First-principles data

TaPd$_2$In in P4/mmm, tetragonal
functional: HSE12s
density of electronic states g(E) within roughly 0.2 eV on either side of the Fermi level: 0.515 states/eV per atom
⟨v$_F$⟩: 4.483 10⁵ m/s

CrIr$_2$Zn in P4/mmm, tetragonal
functional: DFT (PBEsol)
minimum optical phonon frequency ω$_{min}$ at the Γ point (imaginary modes negative): 101.0 1/cm

Pb2Zn2SeTe3 in P-4m2
functional: r2SCAN meta-GGA
remark: doubtful: the gap is so narrow that the bands may be inverted
harmonic mean of the directional hole effective masses: 0.429 m₀

Au12Bi3Sb in Fmm2
functional: SevenNet-l3i5 (machine-learned potential)
remark: doubtful: it relaxed to a cell whose proportions differ from the given one's by over 8%
V/N: 21.5 Å^3/atom

Ba2CdAs2 in Ibam
functional: r2SCAN meta-GGA
formation enthalpy: -1.13 eV/atom

Co$_6$AgAl$_2$ in Fmmm, orthorhombic
functional: r2SCAN meta-GGA
calculated bandgap: 0.00 eV

Bi$_3$NbO$_7$ in C222$_1$, orthorhombic, +2.4% (010) biaxial strain
functional: r2SCAN meta-GGA
V/N: 15.3 Å^3/atom

TiWAl10 in P312
functional: HSE06 hybrid DFT
C$_{13}$: 59.78 GPa
C$_{33}$: 237.7 GPa
C$_{44}$: 87.50 GPa
maximum local spin moment: 0.914 Bohr magnetons
Poisson's ratio from the Hill-averaged bulk and shear moduli: 0.231
longitudinal acoustic velocity (polycrystalline average): 6.992 km/s

Ag$_2$Zn$_2$AlGaSe$_6$ in P1, triclinic
functional: r2SCAN+D3(BJ)
harmonic mean of the directional hole effective masses: 0.883 m₀

Sc3SnN2 in P63/mmc
functional: HISS
V/N: 14.8 Å^3/atom

MoMn$_3$Se$_4$ in P-43m, cubic
functional: DFT (PBEsol)
remark: doubtful
formation enthalpy: -0.29 eV/atom

RbN$_3$ in R-3m, rhombohedral
functional: rSCAN
remark: doubtful: it includes the strain energy of another functional's geometry
formation enthalpy: -0.14 eV/atom
measured: RbN3 (I4/mcm): formation enthalpy -0.4184 kJ/mol, or -0.001084 eV/atom (298 K, tabulated standard enthalpy of formation)

La4NiO8 in Cmmm, +1% uniaxial strain along [001], other dimensions held
functional: HSEsol
calculated bandgap: 2.02 eV

RuCo$_6$Ni in P4/mmm, tetragonal
functional: r2SCAN meta-GGA
v$_t$ (polycrystal): 3.000 km/s
θ$_D$ from the mean sound velocity: 445.4 K

cinnabar (HgS) in P3$_2$21, trigonal, +1.5% shear deformation between [1-100] and [11-20]
functional: vdW-DF
harmonic mean of the directional hole effective masses: 1.166 m₀
elastic strain energy: 0.299 meV atom⁻¹
shear stress: 0.257 GPa

WO3 in Pm-3m, at 5 GPa
functional: DFT (PBEsol)
V/N: 13.4 Å^3/atom
measured: WO3 (P21/c) at ambient pressure: volume 13.22 Å³/atom (diffraction)

Sr$_2$PtZn in R3m, rhombohedral
functional: HSE06 hybrid DFT
V/N: 33.7 Å^3/atom

CoPtSe$_4$ in P1, triclinic
functional: r2SCAN+rVV10
crystal density: 8.272 g cm⁻³
average nearest-neighbor distance ⟨d$_{NN}$⟩: 2.397 Å
cell parameter a: 8.033 Å
lattice parameter b: 8.052 Å
c-axis lattice parameter: 8.819 Å

SiH8 in I-4m2, at 0.5 GPa
functional: HSE06+D3
calculated smallest direct gap: 8.586 eV
harmonic mean of the directional hole effective masses: 2.805 m₀

MnPt$_3$O$_6$ in Cmmm, orthorhombic
functional: SOGGA
remark: not the ground state
magnetic moment per atom: 0.48 Bohr magnetons per atom

Ta$_2$Ag$_9$Ni in I4/mmm, tetragonal, I4/mmm ordering, 67% unlike pairs
functional: PBEsol+DMFT
largest persistent d-electron local moment in the paramagnet: 0.551 Bohr magnetons
maximum equal-time d-shell moment: 1.021 Bohr magnetons
mass enhancement factor: 1.101

Rb$_3$CrH$_6$ in Fm-3m, cubic
functional: N12
incompressibility: 22 GPa

K$_2$MnF$_5$ in P4/mmm, tetragonal
functional: PBEsol+DMFT
remark: not the ground state
largest persistent d-electron local moment in the paramagnet: 3.911 Bohr magnetons
maximum equal-time d-shell moment: 3.962 Bohr magnetons

CsGeO$_6$Cl in P312, trigonal, under uniaxial strain of +1.6% in the [11-20] direction
functional: DFT-LDA
remark: doubtful
harmonic mean of the directional hole effective masses: 5.145 m₀